Computed values

We ran r2SCAN on PtSnTh (Pnma, #62) and found that its atomic volume is 23.4 A^3/atom.
When Cl2Hg3O2 (P2_1/c, #14) is calculated with r²SCAN+rVV10, the atomic volume is 19.4 A^3/atom. In the lab, it shows a volume of 19.60 Å³/atom (diffraction).
When InS2Zr (P-6m2, #187) is calculated with r2SCAN, the atomic volume is 23.9 A^3/atom.
When Sr2Fe2F10·H2O (Cmce, #64) is calculated with r²SCAN+U, the atomic volume is 12.3 A^3/atom. In experiments on Sr2Fe2F10·H2O (Cmce), the volume is 12.35 Å³/atom (diffraction).
We ran r2SCAN on BMoZn (Cmcm, #63) and found that its atomic volume is 11.6 A^3/atom.
We ran PBEsol on AgAl7Cd (P-3m1, #164) and found that its atomic volume is 16.8 A^3/atom.
When Na2BaSnS4 (I-42m) is calculated with vdW-DF-cx, the atomic volume is 26.1 A^3/atom.
We ran r²SCAN+rVV10 on O2S2Sb2Sr (P-1, #2) and found that its atomic volume is 20.6 A^3/atom.
We ran r2SCAN on Ag4O (P-43m, #215) and found that its atomic volume is 17.1 A^3/atom.
When F6NiSr (R-3m, #166) is calculated with r²SCAN+U, the atomic volume is 12.1 A^3/atom. Measurements on it find a volume of 12.02 Å³/atom (diffraction).
We ran r²SCAN+rVV10 on BaSe3 (P-42_1m, #113) and found that its atomic volume is 28.2 A^3/atom. Experiment gives it a volume of 28.15 Å³/atom (diffraction).
We ran r²SCAN+D4 on Bi2S3 (R-3m, #166) and found that its atomic volume is 26.4 A^3/atom. When Bi2S3 (Pnma) is measured, the volume is 25.35 Å³/atom (diffraction).
When LaO4P (I4_1/a, #88) is calculated with r2SCAN, the atomic volume is 12.4 A^3/atom. Measurements on LaO4P (P21/c) find a volume of 12.74 Å³/atom (diffraction).
We ran HSE06 on chalcopyrite As2SiZn and found that its atomic volume is 21.7 A^3/atom.
We ran r²SCAN+rVV10 on BeLiN (P2_1/c, #14) and found that its atomic volume is 7.9 A^3/atom. In experiments on it, the volume is 8.58 Å³/atom (diffraction).
When BaBi3Pt (I4mm, #107) is calculated with PBEsol, the atomic volume is 30.8 A^3/atom.